Simulation summary

aqueous Si-N acid hydrolysis of SiF3-N(SiH3)2 (SiN cluster model) with H3O⁺, 3 further explicit waters, etchant at 1 mol/L, an alternative to the lowest path found, associative path
functional: ωB97M-V/C-PCM//B3LYP-D4
remark: this method missed its lab check; ωB97M-V's Si-N barriers are far below those from measured etch rates
Gibbs free energy barrier at 25 °C (largest rise from the reactants or any preceding minimum): 84.4 kJ/mol

non-crystalline Si3N4 with 4.3 surface NH2 and 4.3 surface NH per square nanometer, reaction N-H* + Ru(EtCp)2 → N-Ru(EtCp)* + EtCpH (Ru(EtCp)2 = bis(ethylcyclopentadienyl)ruthenium) at a full inhibitor layer of butylamine (bound by BuNH2 → C4H11N*; 1.7 per nm²), 1.16 nm² cell
functional: ωB97M-V//r²SCAN+rVV10
remark: not checked against measurements; its edge-sharing tetrahedra may be unusually reactive; one patch of a glass that a learned potential made; the slab has a lower form
reaction energy to the adsorbed products, relative to the separated reactants: 1.22 eV
reaction energy between isolated reactants and isolated products: 1.94 eV

Rh in Fm-3m, under a constant hydrostatic pressure of 8 GPa
functional: PBEsol
unit-cell parameter a: 3.748 Å
experimental value: Rh (fcc, Fm-3m) at ambient pressure: a = 3.803 Å

C in Fd-3m, interstitial Ru
functional: HSE06
remark: a lower state may be missing; not converged with the cell's size; this method missed its lab check on levels
ZPL of the conduction-band-to-defect transition (initial charge state +1): 2.97 eV
Franck–Condon relaxation energy on electron trapping by the +1 charge state: 0.13 eV
mean energy of the phonons coupled to electron capture by a center of charge +1: 104 meV
Huang–Rhys factor S (lower bound, electron capture, q = +1): 1.2
classical barrier for electron capture by multiphonon emission at a center of charge +1: 16.04 eV
photoluminescence peak energy for radiative recombination of a conduction-band electron with the defect in charge state +1: 2.84 eV

Ag at the Σ7 (21-30) symmetric tilt boundary about [0001] in hcp Ru, substituting for Ru, 1.64 solute atoms per nm²
functional: LAK + Landauer transport
remark: the same calculation in r2SCAN missed its lab check on pure metals' clean boundaries; may not be converged
ΔRA relative to the clean boundary: 0.16 fΩ m²
RA product: 0.738 fΩ m²
average reflection probability R: 52.0 %
Landauer conductance per unit area: 0.7047 ×10¹⁵ S/m²

tetragonal tungsten silicide WSi2 in I4/mmm, tetragonal, substitutional Pt on the Si site, rich limits set by the pure elements or spontaneous vacancies, ignoring other compounds
functional: PBEsol on r²SCAN geometries
remark: not checked against measurements; may not be converged with the cell's size
E_sol(Pt), W-rich, μ_Pt = E_bulk(Pt): 1.29 eV
E_sol(Pt), Si-rich, μ_Pt = E_bulk(Pt): 1.96 eV

rocksalt MgO with 1 Mg replaced by Be in a supercell of 16 formula units, (001) film clamped to the lattice of VN, space group Cm, pseudocubic axes a ≤ b, single domain at 0 K and fixed strain
functional: PBEsol
remark: not checked against measurements; r2SCAN+rVV10 missed a lab check of how strain shifts anatase's soft mode; r2SCAN+rVV10 misses the rise in permittivity seen in real (Be,Mg)O films
P_ind normal to the film (E = 1 MV/cm, softer sense): 1.21 μC cm⁻²
stored energy density at an out-of-plane field of 1 MV/cm in the softer direction: 0.60 J/cm³

bulk crystalline CdF2 in Fm-3m, etch reaction CdF2(s) + CH3COOH(g) → CdF(CH3COO)(g) + HF(g)
functional: ωB97M-V//r²SCAN+rVV10
remark: only r2SCAN+rVV10 has a lab check's verdict
ΔE_overall per atom removed: 2.85 eV

SiH4 on AlN(0001) with 75% of top Al sites capped by NH2 and 25% by NH3, coverage 1.00 per nm², intact
functional: r²SCAN+rVV10
remark: the slab has an unscreened polarization field
substrate deformation energy E_def,sub: 0.00 eV
E(adsorbate in adsorbed geometry) − E(relaxed free adsorbate): 0.00 eV
interaction energy of the deformed adsorbate and surface: -0.23 eV
non-local van der Waals contribution to the adsorption energy: -0.13 eV
ZPE change on adsorption: 0.04 eV
largest harmonic wavenumber of the adsorbed species: 2240 1/cm

atomic C adsorbed on Al/Ni-terminated NiAl(110) precovered with 8.5 CO per nm², 0.94 nm² cell
functional: rev-vdW-DF2
remark: the surface itself rearranges
net Bader charge of the adsorbate: -2.09 e
ΔWF on adsorption: -0.02 eV
highest-frequency harmonic mode of the adsorbate: 617 1/cm

SiO2, lattice Si atom given an initial recoil energy, α-quartz structure, bonded to 4 O, 180-atom cell at 0 K, kicked along [-0.76 1 -0.24 0.7], 9° from pointing at a bonded neighbour, on a line that passes 0.2 Å from the O atom 1.6 Å ahead
functional: r²SCAN molecular dynamics
maximum excursion d_max of the primary knock-on atom (PKA) following a recoil of 29.7 eV: 1.07 Å

gaseous Mo(O2CH)2, name: bis(formato)molybdenum
functional: PBE0-D3(BJ)//ωB97X-D3(BJ)
remark: not checked against measurements
IP_vert: 8.61 eV
adiabatic ionization energy (AIE): 7.92 eV
electron affinity (vertical): 0.28 eV

gaseous AsCl2(NHMe), name: dichloro(methylamino)arsine
functional: CCSD(T)//ωB97X-D3(BJ)
remark: not checked against measurements; the ion is at best metastable
adiabatic ionization energy (AIE): 9.05 eV

bare TiN(100), reaction H2 → H* + H* (on the surface's metal atoms), 1.16 nm² cell, gas at 10 Pa
functional: transition-state theory on r²SCAN+rVV10
remark: this method missed its lab check on barriers; assumes that the H is carried off
log10 of the net rate per site in s⁻¹ at 150 °C, for this reaction in the absence of competing ones: -8.3
log10 of the net rate per site in s⁻¹ at 250 °C, for this reaction in the absence of competing ones: -6.1
log10 of the net rate per site in s⁻¹ at 350 °C, for this reaction in the absence of competing ones: -4.6
log10 of the net rate per site in s⁻¹ at 450 °C, for this reaction in the absence of competing ones: -3.5

amorphous oxide of In and Ga in the atomic ratio 3:1, In atom (bonded to 6 O; 2.57 Å from the defect) at an O vacancy holding two H (charge +2; as one H on metal and a hydroxyl; the missing O was bonded to 3 In; nearest metals In at 1.8 Å, In at 2.2 Å, In at 2.3 Å, In at 3.7 Å and In at 3.7 Å)
functional: HSE06 on r²SCAN geometries
remark: such values missed their lab check, which had only other elements; a learned potential made the glass
indium-115 quadrupolar coupling C_Q: 206 MHz

amorphous indium zinc oxide (In:Zn = 1:1 in atomic ratio) with interstitial hydrogen, 162-atom sample no. 3
functional: HSE06 + transition-state theory with r²SCAN prefactors
remark: a learned potential made the glass; the activation energy is too high, to judge by measurements
common logarithm of the defect's diffusion coefficient in cm² s⁻¹, charge state +1, 100 °C: -15.3
common logarithm of the defect's diffusion coefficient in cm² s⁻¹, charge state +1, 200 °C: -12.4
common logarithm of the defect's diffusion coefficient in cm² s⁻¹, charge state +1, 300 °C: -10.4
common logarithm of the defect's diffusion coefficient in cm² s⁻¹, charge state +1, 400 °C: -9.1